Computed values

compound, symmetry, system, experiment, method, remark, result
In3Ga3N5As, P3m1, -, -, DFT-HSE06, -, computed band gap 0.00 eV
Ge2SO3, Cm, -, -, r²SCAN+rVV10, -, electron effective mass 0.36 m_e
CaMgLa2, Fm-3m, -, -, DFT-PBEsol, -, "elastic constant C44 33.34 GPa; Drude plasma energy (mean over directions) 3.258 eV; resistivity times mean free path, ρλ (mean over directions) 18.61 10⁻¹⁶ Ω m²; Poisson's ratio (Hill average) 0.265"
α-SnS, Pnma, under an applied pressure of 4.5 GPa, SnS (Pnma) at ambient pressure: volume 24.19 Å³/atom (diffraction), DFT-PBEsol, -, volume 21.5 Å³/atom
β-HgS, -, "ε_[001] = -1%, uniaxial", unstrained HgS (F-43m): volume 25.05 Å³/atom (diffraction), SCAN, -, volume 25.8 Å³/atom
Mg4ZnGa, P4/mmm, -, -, DFT-PBEsol, -, formation energy -0.06 eV/atom
Sc3In2Al2N7, R-3m, under biaxial strain of -2% in the (0001) plane, -, DFT-HSE06, -, lowest optical phonon at the zone centre (negative if imaginary) 79.63 cm⁻¹
Zr6AuAg, Pm-3, -, -, DFT-HSE06, -, computed band gap 0.00 eV
TiReSeTe3, P3m1, -, -, DFT (LDA), doubtful, magnetic moment 0.00 μB/atom
TaPtZn2, P4mm, -, -, DFT-r2SCAN, -, volume 15.0 Å³/atom
WPt2, I4/mmm, -, -, DFT (LDA), -, volume 15.1 Å³/atom
WNi2, P6/mmm, -, -, WC, -, volume 12.1 Å³/atom